With DFT-PBEsol, we obtain for beta-NaFeO2-type zinc germanium dinitride a volume of 11.3 A^3/atom. In the lab, it shows a volume of 11.40 Å³/atom (diffraction).
With MACE-MPA-0 (machine-learned potential), we obtain for hafnium niobium silicide (HfNbSi2) (space group Pmmm) a volume of 16.6 A^3/atom.